DFT results

compound & symmetry & system & method & volume [Å³ per atom] & measured \\
\hline
monoclinic Pb2SnTiO6 & Pm, #6 & - & PBE & 13.8 & - \\
rhombohedral Hg2SeTe & R3m, #160 & - & PBE & 33.7 & - \\
Zr2SeS & Imm2 & - & PET-MAD-S 1.6 (machine-learned potential) & 19.2 & - \\
monoclinic LuScSi2O7 & C2, #5 & - & PBEsol & 11.9 & - \\
triclinic CuFePt2F12 & P-1, #2 & uniaxial strain ε = -1.5% along [100] & MACE-MPA-0 (machine-learned potential) & 13.7 & - \\
orthorhombic TaNbO4 & Cmmm, #65 & at 9 GPa & PBE & 11.7 & - \\
rock-salt TiC & - & uniaxial strain ε = +1% along [001] & GFN1-xTB (tight binding) & 9.8 & unstrained TiC (Fm-3m): volume = 10.13 Å³/atom (diffraction) \\
trigonal PbAs2O6 & P-31m, #162 & - & PET-OMat-S (machine-learned potential) & 13.3 & - \\
24R-SiC & R3m & -1% biaxial strain in the (0001) plane & PBEsol & 10.2 & unstrained SiC (24-layer polytype, R3m): volume = 10.37 Å³/atom (diffraction) \\
YSc2AlN4 & I-4m2 & +0.75% biaxial strain in the (001) plane & PET-OMat-S (machine-learned potential) & 11.9 & - \\
BaPbZr2O6 & P4/mmm & +3% uniaxial strain along [110] & PBEsol & 14.7 & - \\
Ti2NbVN4 & C2/m & -0.8% biaxial strain in the (100) plane & r2SCAN & 9.6 & - \\